BiSb3S2Te4 (space group Cm) (+0.8% uniaxial strain along [100]) was studied in PBE+D3(BJ), where its atomic volume equals 29.3 Å3/atom.
Ru3CoSi4 (space group Pm) (at 6 GPa) was studied in DFT (PBE), where its D(E) averaged from about 0.2 eV below to about 0.2 eV above EF equals 0.597 states/eV per atom, its spin polarization around the Fermi energy equals -0.24 % and its highest spin magnetic moment among all atomic sites equals 0.446 Bohr magnetons.
Within DFT (PBEsol), silver niobate (AgNbO3) (space group Cmcm) is found to have an atomic volume of 11.9 Å3/atom. In experiments on AgNbO3 (Pbcm), the volume is 12.15 Å³/atom (292 K, diffraction).
AlIn5P6 (space group Pm) was studied in DFT (PBE), where its harmonic mean of the directional hole effective masses equals 0.150 m0.
rock-salt tin selenide (space group Fm-3m) was studied in GW (G0W0@PBEsol) (remark: doubtful: the step to a band edge, which was taken from another method's bands, may not hold here), where its theoretical band-gap energy equals 0.19 eV. Experimentally, SnSe (Pnma) has a band gap of 0.9 eV (indirect).
Zn2ScAl3O8 (space group R-3m) was studied in DFT (PBEsol), where its static k value equals 10.8.
Mn3Co6Ga2Sn (space group P-3m1) (-1.2% uniaxial strain along [0001]) was studied in DFT (PBEsol), where its a equals 4.055 Å, its lattice parameter c equals 9.825 Å, its density equals 9.218 g/cc, its mean nearest-neighbor separation equals 2.405 Å, its d_min(Mn–first shell) equals 2.380 Å and its maximum first-shell Mn–neighbour separation r_max equals 2.899 Å.
Sr2HfTiO6 (space group Amm2) was studied in LDA+U, where its me* equals 1.83 m0.
Ti8CN3 (space group C222) (+1% biaxial strain in the (001) plane) was studied in DFT (PBEsol), where its D(E) averaged from about 0.4 eV below to about 0.4 eV above EF equals 0.509 states/eV per atom, its strain energy equals 2.211 meV/atom and its mean biaxial stress (tension positive) equals 2.916 GPa.
Within PBE+D3(BJ), Zn2Cd2Se2TeS (space group P31m) is found to have a theoretical band-gap energy of 0.88 eV.
Within HSE06@PBE, lithium bismuthate (LiBiO3) (space group R-3) is found to have a theoretical lowest direct bandgap of 2.579 eV. Measurements on LiBiO3 (Pccn) find an optical gap of 1.7 eV (diffuse reflectance).
Within GFN1-xTB (tight binding), Al4P3N (space group P-43m) (remark: without LO-TO splitting) is found to have a highest Γ-point phonon frequency of 383 cm^-1.
An isolated sheet of In2SeS was studied in HSE06@PBE, where its theoretical lowest direct bandgap equals 2.642 eV.
ScGa2N3 (space group P63mc) was studied in DFT (r2SCAN) (remark: doubtful: it includes the strain energy of another functional's geometry), where its formation energy per atom equals -1.00 eV per atom.
Within HSE06@PBE, RbHgF3 (space group Pm-3m) (+2% biaxial strain in the (001) plane) is found to have a theoretical lowest direct bandgap of 4.747 eV.
Hf2GeSiO8 (space group I-4) was studied in MACE-MPA-0 (machine-learned potential), where its elastic tensor component C44 equals 76.53 GPa, its νH equals 0.311, its polycrystalline longitudinal sound velocity equals 6.669 km/s, its shear sound speed (polycrystalline) equals 3.494 km/s and its θD from elastic constants equals 535.5 K.